First-principles data

RbTaF3 [Pm-3m], -1.5% biaxial strain in the (001) plane by DFT-PBEsol → mean density of states in a window of roughly ±0.2 eV centred on E$_F$ 1.035 states/eV per atom, mean biaxial stress (tension positive) -2.088 GPa
SrLaAg$_2$Sb$_2$ [P-3m1] by OFR2 → calculated band gap 0.00 eV
RaTe3 [P-421m] by PBEsol+SOC → hole effective mass (harmonic mean over directions) 0.490 m_e, polycrystalline shear modulus in the Voigt-Reuss-Hill approximation 20.01 GPa, E$_{VRH}$ 49.12 GPa, c$_{11}$ 45.34 GPa, c$_{12}$ 25.98 GPa, c$_{13}$ 20.89 GPa
HfTa$_2$Mo [P4/mmm] by PET-MAD-S 1.6 (machine-learned potential) → V/N 18.4 Å3/atom
Sc$_3$Ni$_2$Hg [P4/mmm] by rMS-RPBEl → mean density of states in a window of roughly ±0.2 eV centred on E$_F$ 0.670 states/eV per atom
Ti$_3$Cu [Fm-3m] by DFT-PBEsol → softest optical mode frequency at q = 0 (negative if unstable) 179.8 1/cm
NaInSnF6 [P312] by GW (G₀W₀@HSE06) → calculated lowest direct band-gap energy E$_{dir}$ 6.819 eV
CoNi2Pt3Cu6 [C2/m] by DFT (r2SCAN) → avg. distance from Co to its 12 NNs 2.567 angstrom, avg. distance from Ni to its 12 NNs 2.562 angstrom
barium indate [I-42m] by DFT (r2SCAN) → effective mass of electrons 0.37 m_e
TiCuAl$_2$ [P4/mmm] by PET-OMAD-S (machine-learned potential) → c$_{44}$ 81.38 GPa, Poisson's ratio ν$_H$ in the Hill approximation 0.260, isotropic aggregate V$_P$ 6.481 km s⁻¹, transverse acoustic velocity v$_T$ in polycrystalline form 3.691 km s⁻¹, θ$_D$ from elastic constants 502.8 K
Ca4Co2NiPtN4 [Fmmm, orthorhombic] by DFT-PBEsol → compression modulus 121 GPa
Pb6SiO8 [F-43m] by DFT (r2SCAN) → effective mass of electrons 0.46 m_e
magnesium boron nitride [P4/mmm] by DFT (r2SCAN) → calculated lowest direct band-gap energy E$_{dir}$ 0.875 eV
ZrMoN [P4/nmm], ε_[110] = -1%, uniaxial by SCAN → mean density of states in a window of roughly ±0.2 eV centred on E$_F$ 0.391 states/eV per atom
Sr$_2$Mg$_2$SiGe [Pmc2$_1$] by mBJ → effective mass of electrons 0.42 m_e
BeZnSe$_2$ [I-42d], same cell size and shape as BeCdSe$_2$ by PBEsol+D3 → calculated lowest direct band-gap energy E$_{dir}$ 1.707 eV
Ti4GeC2P [P-6m2], on the lattice of Hf4GeC2P by HISS (remark: doubtful: the average over energy may be far from the value at the Fermi level itself, and can even change the other way) → mean density of states in a window of roughly ±0.2 eV centred on E$_F$ 0.310 states/eV per atom
Y$_4$ZrScZn$_6$ [C2/m] by SevenNet-l3i5 (machine-learned potential) → ΔH$_f$ -0.34 eV/atom
discandium carbide [Fd-3m] by DFT (r2SCAN) → V/N 17.7 Å3/atom
AsSeCl [P3m1] by PET-MAD-S 1.6+D3(BJ) (machine-learned potential) → ΔH$_f$ -0.44 eV/atom
hexagonal chromium disilicide, 15 GPa by DFT (r2SCAN) → softest optical mode frequency at q = 0 (negative if unstable) 217.1 1/cm, κ$_l$,avg (300 K) 39.76 W/m-K, κ$_{ph}$(300 K) perpendicular to the c axis 36.85 W/m-K, lattice thermal conductivity κ$_L$ along c at 300 K 45.58 W/m-K, average lattice thermal conductivity of the isotopically pure crystal at 300 K 42.77 W/m-K [observed: CrSi2 (P6222) at ambient pressure: thermal conductivity = 11.7 W/(m K) (polycrystal, 94% dense, 300 K, less the electrons' part, laser flash), thermal conductivity = 10.5 W/(m K) (single crystal, in the basal plane, 300 K, less the electrons' part), thermal conductivity = 14.5 W/(m K) (single crystal, along c, 300 K, less the electrons' part)]
GaB$_4$As$_3$PSb [P1], ε_[100] = -0.8%, uniaxial by hybrid DFT (HSE06) → calculated band gap 1.52 eV
RbCsO [F-43m] by DFT (LDA) → effective mass of electrons 0.33 m_e
AlB$_4$N$_5$ [I-4], 4 GPa by DFT-PBEsol (remark: without LO-TO splitting) → highest-frequency Γ mode without LO–TO splitting 1046 1/cm
GaAsSiS [P3m1] by HSE06+D3(BJ) → V/N 21.3 Å3/atom
MgY$_3$C [Pm-3m], ε_[110] = +1%, uniaxial by SevenNet-0 (machine-learned potential) → V/N 24.8 Å3/atom
Cd$_5$OSe$_4$ [I-4m2] by DFT-PBEsol → c$_{33}$ 59.52 GPa, c$_{44}$ 17.49 GPa, Poisson's ratio ν$_H$ in the Hill approximation 0.389, isotropic aggregate V$_P$ 3.612 km s⁻¹, transverse acoustic velocity v$_T$ in polycrystalline form 1.541 km s⁻¹, θ$_D$ from elastic constants 177.3 K
MoRu$_2$Ni [P-6m2], 6 GPa by WC → mean density of states in a window of roughly ±0.2 eV centred on E$_F$ 1.288 states/eV per atom, average Fermi velocity 3.155 10⁵ m/s
Mg2BeHg3Se3Te3 [Cm] by hybrid DFT (HSE06) (remark: without LO-TO splitting) → highest-frequency Γ mode without LO–TO splitting 377 1/cm
MgHfPtZn [F-43m], +1.5% biaxial strain in the (001) plane, other dimensions held by HSE12s → calculated band gap 0.00 eV
CaAuSi [Pmma] by DFT (r2SCAN) → crystallographic density D$_x$ 6.637 g/cc, mean nearest-neighbor separation 2.610 angstrom, lattice parameter a 3.919 angstrom, lattice parameter b 4.249 angstrom, unit-cell edge length c 7.966 angstrom, mean bond length between the Ca site and its 14 nearest neighbours 3.350 angstrom
Sr$_4$YSc$_7$O$_{16}$ [Pm] by DFT-PBEsol → isotropic aggregate V$_P$ 7.367 km s⁻¹, transverse acoustic velocity v$_T$ in polycrystalline form 4.168 km s⁻¹, θ$_D$ from elastic constants 594.4 K